DFT results

In the lab, Zn2GeO4 (R-3) shows a = 14.233, c = 9.526 Å (undoped, XRD Rietveld refinement). According to LAK, phenacite-type Zn2GeO4 has a lattice parameter a of 14.383 Å and a c of 9.633 Å. As measured, TaPd3 (I4/mmm) has a = 3.89 Å (TiAl3 type (DO22)). According to PBE, TiAl3-type TaPd3 has a lattice parameter a of 3.927 Å and a c of 8.061 Å. Experiment gives BaTiO3 (Pm-3m) a = 4.01 Å (cubic perovskite, just above 120 C). According to revTPSS, cubic BaTiO3 (Pm-3m) has a lattice parameter a of 3.996 Å. Experiment gives BaGd2ZnO5 (Pnma) a = 12.494, b = 5.774, c = 7.157 Å (powder X-ray Rietveld refinement, on the paper's own axes). At the revPBE level, BaGd2ZnO5 (Pnma, No. 62) shows a lattice parameter a of 12.639 Å, a unit-cell parameter b of 5.846 Å and a c of 7.285 Å. In the lab, CsI (Pm-3m) shows a = 4.571 Å (CsCl type). At the RPBE level, CsCl-type CsI (Pm-3m, No. 221) shows a lattice parameter a of 4.869 Å. According to rVV10, beta-MgMoO4 (C2/m, No. 12) has a lattice parameter a of 10.378 Å, a unit-cell parameter b of 9.365 Å, a c of 7.095 Å and a unit-cell angle β of 107.03 deg. When YNi (Pnma) is measured, a = 7.156, b = 4.124, c = 5.515 Å (diffraction, on the paper's own axes). At the HSEsol level, FeB-type YNi shows a lattice parameter a of 6.835 Å, a unit-cell parameter b of 4.270 Å and a c of 5.282 Å. Measurements on Sm2Ti2O5S2 (I4/mmm) find a = 3.819, c = 22.964 Å (diffraction). At the r²SCAN+rVV10 level, Sm2Ti2O5S2 (I4/mmm, No. 139) shows a lattice parameter a of 3.808 Å and a c of 23.042 Å. When W (Im-3m) is measured, a = 3.16 Å (bcc, pyrolytic deposit). According to HSE06, W has a lattice parameter a of 3.163 Å. Experiment gives Ti2CS (P63/mmc) a = 3.204, c = 11.211 Å (hexagonal 211 MAX phase, ceramic). According to AM05, Ti2CS (P63/mmc) has a lattice parameter a of 3.160 Å and a c of 11.143 Å. According to AM05, RbPb2Cl5 (P21/c) has a lattice parameter a of 8.993 Å, a unit-cell parameter b of 8.163 Å, a c of 12.673 Å and a unit-cell angle β of 90.40 deg. When V6O13 (C2/m) is measured, a = 11.922, b = 3.68, c = 10.138 Å (on the paper's own axes). At the r²SCAN+rVV10 level, V6O13 (C2/m, No. 12) shows a lattice parameter a of 11.843 Å, a unit-cell parameter b of 3.650 Å, a c of 10.094 Å and a unit-cell angle β of 100.75 deg. As measured, GdPt2 (Fd-3m) has a = 7.577 Å (C15 Cu2Mg type). According to LAK, cubic Laves phase GdPt2 has a lattice parameter a of 7.781 Å. In the lab, ZnAs (Pbca) shows a = 5.677, b = 7.28, c = 7.559 Å (X-ray diffraction, on the paper's own axes). At the r²SCAN+D3 level, orthorhombic ZnAs shows a lattice parameter a of 5.634 Å, a unit-cell parameter b of 7.196 Å and a c of 7.509 Å. Measurements on CaNb2O6 (Pbcn) find a = 14.986, b = 5.748, c = 5.225 Å (powder, X-ray diffraction, on the paper's own axes). At the PBE level, fersmite (CaNb2O6) shows a lattice parameter a of 15.085 Å, a unit-cell parameter b of 5.917 Å and a c of 5.242 Å. Experimentally, ReCl3 (R-3m) has a = 10.27, c = 20.37 Å. At the r2SCAN level, ReCl3 (R-3m, No. 166) shows a lattice parameter a of 10.265 Å and a c of 21.794 Å.